Calculated properties

Q: What does SevenNet-l3i5+D3(BJ) (machine-learned potential) give for rutile (titanium dioxide)?
A: The average volume per atom is 10.5 A^3/atom.
Measurements on TiO2 (P42/mnm) find a volume of 10.39 Å³/atom (300 K, diffraction).

Task: estimate the GGA-PBE result for Cl2Hg3O2 (P2_1/c).
Answer: average volume per atom 21.0 A^3/atom
In the lab, it shows a volume of 19.73 Å³/atom (diffraction).

Task: estimate the PBE+D3(BJ) result for MgSSeZn (P3m1).
Answer: average volume per atom 22.5 A^3/atom

Q: What does GGA-PBEsol give for Ga5InN6 (R3)?
A: The average volume per atom is 12.0 A^3/atom.